Computed values

Compound & Space group & Case & measured & Functional & Theoretical band gap [eV] \\
\hline
Lu3ScTe3O4 & Amm2 & - & - & HSE06 & 0.00 \\
rock-salt sodium fluoride & - & - & band gap 11.5 eV (approximate value) & HSEsol & 8.33 \\
tetragonal Mg2TeSe & P4/nmm, no. 129 & 2:2 superlattice & - & HSE06 & 1.63 \\
rhombohedral Cu3NbS3Se & R3m, no. 160 & - & - & PBEsol & 1.53 \\
rhombohedral Cu2SnBr6 & R-3, no. 148 & - & - & LDA & 0.32 \\
tetragonal bismuth oxyselenide & I4/mmm, no. 139 & at 7.5 GPa & - & PBEsol & 0.52 \\
rhombohedral V3Mo2 & R-3m, no. 166 & uniaxial ε_[0001] = -2.25%, ε⊥ = 0 & - & WC & 0.00 \\
monoclinic Sn3Ge4C3 & Cm, no. 8 & - & - & HSE06 & 0.00 \\
3R-molybdenum ditelluride & R3m, no. 160 & at 3 GPa & MoTe2 (2H (alpha), P63/mmc) at ambient pressure: band gap 0.96 eV (77 K, scanning tunneling spectroscopy) & B1WC & 1.23 \\
ZnS & P3m1 & +1.8% shear strain between [0001] and [1-100] & unstrained ZnS (phase not stated): band gap 3.6 eV (bulk) & PBEsol & 2.10 \\
trigonal TlSiS3 & P-31m, no. 162 & +1.5% isotropic strain within the (0001) plane & - & HISS & 1.03 \\
tetragonal Na2TlNbO4 & I-42m, no. 121 & - & - & AM05 & 3.48 \\
tetragonal CaNiSn & P4/nmm, no. 129 & using the CaNiGe cell parameters & - & r2SCAN & 0.00 \\
monoclinic Ba2Cu2HfS5 & C2/m, no. 12 & - & - & HISS & 1.47 \\
orthorhombic ScGa2AlN4 & Cmmm, no. 65 & +3% isotropic strain within the (010) plane & - & evGW0@r²SCAN & 1.36 \\
NaLiSrBr4 & Cm & at 1 GPa & - & HSE06 & 5.50 \\
rhombohedral Al6GaN3As4 & R3m, no. 160 & - & - & HISS+SOC & 0.00 \\
orthorhombic Ta3Mo & Immm, no. 71 & - & - & HSE06 & 0.00 \\
BaSr3O4 & Pm-3m & +1% biaxial strain in the (001) plane & - & HISS & 4.49 \\
ZrPdAuSn & F-43m & - & - & HSE06 & 0.00 \\
monoclinic PdPbS4 & C2/m, no. 12 & using the PdSnS4 cell parameters & - & HSE06+D3(BJ) & 0.68 \\
cubic TaNbMoNi & F-43m, no. 216 & - & - & PBEsol+SOC & 0.00 \\
triclinic GaPOTeSe2 & P1, no. 1 & - & - & TM & 1.35 \\
tetragonal HfTaNbAu & I4/mmm, no. 139 & - & - & WC & 0.00 \\